Calculated properties

[r2SCAN] ordered Sn2Se2.5S0.5 in C2/m: volume = 27.7 Å³ per atom
[r2SCAN] BaSrY2O5 in P-1: volume = 16.7 Å³ per atom
[PBEsol] Ba2DyBiO6 in Fm-3m, at p = 6 GPa: volume = 15.2 Å³ per atom [expt.: Ba2DyBiO6 (Fm-3m) at ambient pressure: volume = 15.81 Å³/atom (diffraction)]
[r2SCAN+D3(BJ)] SbS2H in R3m: volume = 15.8 Å³ per atom
[TM] Al in Fm-3m, at p = 5 GPa: volume = 15.0 Å³ per atom [expt.: Al (Fm-3m) at ambient pressure: volume = 16.41 Å³/atom (diffraction)]
[mBEEF] Mg2PdAl in P4/mmm, -1.2% uniaxial strain parallel to [100]: volume = 16.6 Å³ per atom
[HSE06+D3(BJ)] C22H4F8O2 in P-1, at p = 2 GPa: volume = 9.8 Å³ per atom [expt.: C22H4F8O2 (P-1) at ambient pressure: volume = 11.08 Å³/atom (296 K, diffraction)]
[PBEsol] Cu2ZnGeS4 in Ama2: volume = 18.5 Å³ per atom
[PBEsol] ordered Mg0.5Zn0.5S in Pmc21, -1.2% uniaxial strain parallel to [010]: volume = 20.8 Å³ per atom
[PET-OMat-S (machine-learned potential)] B2 MnPd, ε_biax = +2.4% in the (001) plane (remark: not the ground state): volume = 15.3 Å³ per atom [expt.: unstrained MnPd (Pm-3m): volume = 15.63 Å³/atom (diffraction)]
[r2SCAN+rVV10] ScMn2Al4 in I4/mmm: volume = 15.4 Å³ per atom
[PBEsol] LaYO3 in P-6m2, -0.8% biaxial strain in the (0001) plane: volume = 20.0 Å³ per atom
[r2SCAN] V2PdCu in P4/mmm: volume = 13.1 Å³ per atom
[HSE06] Sr2Ca2Sb2Se in I4/mmm: volume = 34.9 Å³ per atom
[PET-OMAD-S (machine-learned potential)] ordered Hg0.5Zn0.5S0.5Se0.5 in R3m: volume = 23.7 Å³ per atom
[r2SCAN+rVV10] La2NiVO6 in R-3: volume = 11.7 Å³ per atom